Computed values

TlMnF4 [C2/c] by r2SCAN+U => energy of formation -2.57 eV/atom
Sr2(CN2)Br2 [C2/m] by r2SCAN meta-GGA => volume 23.1 Å³/atom
Tl2Ag2GeTe4 [Fmm2] by HSE06 hybrid DFT => calculated least direct gap 0.79 eV
Na5ReO6 [C2/m] by r2SCAN meta-GGA => energy of formation -1.91 eV/atom
PbZrO4 [P2/c] by an optimally tuned hybrid (PBE-based) => tuned share of exact exchange at short range 21.6 %, spread of the Wannier function that it's tuned on 1.12 Å²
CaRh2O4 (302) [Pnma] by r2SCAN+rVV10 => surface energy 2.12 J/m2
MgZn3O4 [Pm-3m] by HSE06 hybrid DFT => calculated band gap 3.05 eV; vs experiment: Mg0.25Zn0.75O (alloy, wurtzite, P63mc): band gap 3.8 eV (film, 300 K, optical absorption)
TaCuAl (100) [Amm2] by r2SCAN meta-GGA => surface energy 2.32 J/m2
ScSn [Fm-3m] by r2SCAN meta-GGA => net moment 0.00 μB/atom
Gd2Fe2CP2 [C2/m] by r2SCAN meta-GGA => volume 15.7 Å³/atom
LiAgGa2Se4 [I-4] by G0W0@HSE06 with spin-orbit coupling => inversion energy by G0W0 (negative if inverted) 2.81 eV, margin of the class by G0W0 2.81 eV
VPt8 [I4/mmm] by r2SCAN meta-GGA (remark: the magnetic order is undecided) => net moment 0.02 μB/atom